Computed values

Cd₃SeTe₂ [Immm, no. 71]
functional: AM05
cell volume per atom: 26.0 A^3/atom

BaRh₃Zn₂ [P6/mmm, no. 191], -1.2% (0001) biaxial strain
functional: DFT-PBEsol
cell volume per atom: 17.5 A^3/atom

orthorhombic magnesium metasilicate perovskite
functional: DFT-PBEsol
cell volume per atom: 8.2 A^3/atom
measured: volume = 8.13 Å³/atom (diffraction)

rock-salt indium monotelluride, -2% [110] uniaxial strain
functional: DFT-PBEsol
cell volume per atom: 29.0 A^3/atom
measured: unstrained InTe (Fm-3m): volume = 29.22 Å³/atom (diffraction)

ordered Sn₀.₂Ge₀.₄Si₀.₄ [Imm2, no. 44], +1.5% [100] uniaxial strain
functional: DFT-r2SCAN
cell volume per atom: 24.1 A^3/atom

zinc telluride (ZnTe) [P6₄22, no. 181]
functional: DFT-HSE06
cell volume per atom: 26.1 A^3/atom
measured: ZnTe (F-43m): volume = 28.22 Å³/atom (diffraction)

AgIn8 [I4/mmm], at 4 GPa
functional: DFT-PBEsol
cell volume per atom: 22.6 A^3/atom

MgNiPt₃S₅O₃ [Cm, no. 8]
functional: PET-OMat-S (machine-learned potential)
cell volume per atom: 17.4 A^3/atom

Hf₄Ru₃Co [Pmmm, no. 47], +1% (001) biaxial strain
functional: PET-OMat-S (machine-learned potential)
cell volume per atom: 17.0 A^3/atom

Ba₂ZnSn [Imm2, no. 44]
functional: DFT-r2SCAN
cell volume per atom: 33.8 A^3/atom

PbHg₄S₅ [I4/mmm, no. 139], P = 2 GPa
functional: DFT-PBEsol
cell volume per atom: 20.9 A^3/atom

IrAgZnGa [F4̄3m, no. 216]
functional: DFT-PBEsol
cell volume per atom: 14.5 A^3/atom

ordered YTi₀.₅Hf₁.₅Ir₃ [Immm, no. 71]
functional: rVV10+SOC
cell volume per atom: 18.3 A^3/atom

In₆N₃P₂As [Pmm2, no. 25]
functional: MACE-MPA-0 (machine-learned potential)
cell volume per atom: 17.4 A^3/atom

Mg2Pb2SbPAs2 [P1]
functional: PET-OMAD-S (machine-learned potential)
cell volume per atom: 29.7 A^3/atom

SrYF₅ [Immm, no. 71]
functional: DFT-HSE06
cell volume per atom: 19.9 A^3/atom